## V2CN (P-3m1), no spin
DFT (r2SCAN) results
computed energy gap: 0.00 eV

## NiAs-type NiTe
SevenNet-0 (machine-learned potential) results
V/N: 18.5 Å3/atom
experiment: volume 18.15 Å³/atom (diffraction)

## trigonal CdSiAs2 (P3m1), at p = 1 GPa
DFT (LDA) results
unit-cell edge length a: 3.988 Å
lattice parameter c: 6.768 Å
density ρ: 5.172 g/cm³
mean nearest-neighbour distance: 2.382 Å
shortest Cd–neighbor distance in the first coordination shell: 2.509 Å
largest Cd–ligand distance in the first coordination shell: 2.594 Å
experiment: CdSiAs2 (chalcopyrite, I-42d) at ambient pressure: density 5.12 g/cm³ (from lattice constants)

## rhombohedral ordered Hg0.5Zn0.5Se0.5Te0.5 (R3m), -1% (10-10) biaxial strain
DFT (LDA) results
lowest optical phonon frequency at Γ (imaginary shown as negative): 22.88 cm-1

## marcasite-type FeAs2, same cell size and shape as RuAs2
DFT-PBEsol results
mean nearest-neighbour distance: 2.433 Å
mean Fe-site bond distance (CN = 6): 2.435 Å

## trigonal ordered Mg0.5Zn0.5O (P3m1), -1% (10-10) biaxial strain
PBE0@PBE results
computed minimum direct band gap: 4.963 eV
experiment: Mg0.5Zn0.5O (alloy, P63mc): band gap 4.5 eV (film)

## CuCl2, freestanding sheet, uniaxial strain εyy = +3%, y in-plane and ⊥ shortest lattice vector
DFT-PBE results
remark: doubtful
net magnetic moment μ: 0.04 μB per atom

## trigonal SnPt2S6 (P-3m1), -2% (0001) biaxial strain
PBE+D3(BJ) results
E_strain: 9.928 meV/atom
⟨σ∥⟩ (tension positive): -4.151 GPa

## Mg3ZnO4 (P3m1)
rigid-ion Morse (force field) results
polycrystalline shear modulus in the Voigt-Reuss-Hill approximation: 32.88 GPa
Young's modulus (Voigt–Reuss–Hill average): 90.88 GPa
elastic constant C11: 176.6 GPa
elastic constant C12: 120.7 GPa
elastic constant C13: 94.49 GPa
elastic constant C33: 182.7 GPa

## orthorhombic TiNbS4 (Cmmm)
PET-OMat-S (machine-learned potential) results
remark: without LO-TO splitting
highest-frequency Γ mode without LO–TO splitting: 395 cm-1

## tetragonal CoAgAl2 (P4/mmm), -1% (001) biaxial strain
DFT-PBEsol results
lowest optical phonon frequency at Γ (imaginary shown as negative): 87.03 cm-1

## rhombohedral Ti3HfCN3 (R3m)
PET-OMAD-S (machine-learned potential) results
V/N: 10.0 Å3/atom

## T′-Pr2CuO4 (I4/mmm), +1% (001) biaxial strain
MACE-MPA-0 (machine-learned potential) results
V/N: 14.4 Å3/atom
experiment: unstrained Pr2CuO4 (I4/mmm): volume 13.69 Å³/atom (diffraction)

## tetragonal Ge2Si (I-4m2)
DFT (r2SCAN) results
conduction-band effective mass: 0.24 m_0

## orthorhombic CaFeOS (Cmc2_1), -1% (001) biaxial strain
DFT-PBE results
net magnetic moment μ: 0.00 μB per atom

## Sn4Si4C5Ge3 (P3m1)
PET-OMat-S (machine-learned potential) results
remark: doubtful: it includes the strain energy of another functional's geometry
formation energy per atom: 0.37 eV atom⁻¹